First-principles data

lanthanum monoxide (LaO) [Fm3̄m, No. 225]; GGA-PBEsol (remark: doubtful); electronic DOS in a window of about ±0.2 eV centered on the Fermi energy: 0.484 states/eV per atom
ordered W₀.₅Mo₀.₅S₂ [P6̄m2, No. 187]; GW (G0W0 from PBE); calculated band gap E_g: 1.28 eV [expt.: W0.5Mo0.5S2 (alloy, P63/mmc): band gap 1.4 eV (photoluminescence at ambient conditions)]
ordered ZnS₀.₄Se₀.₄Te₀.₂ [R3m, No. 160]; PET-MAD-S 1.6 (machine-learned potential); wavenumber of the lowest-lying optical phonon at the Brillouin zone centre (negative if imaginary): 36.90 cm-1
ordered Hf₀.₇₅Zr₀.₂₅O₂ [Amm2, No. 38]; r2SCAN meta-GGA; average electron effective mass: 0.95 mₑ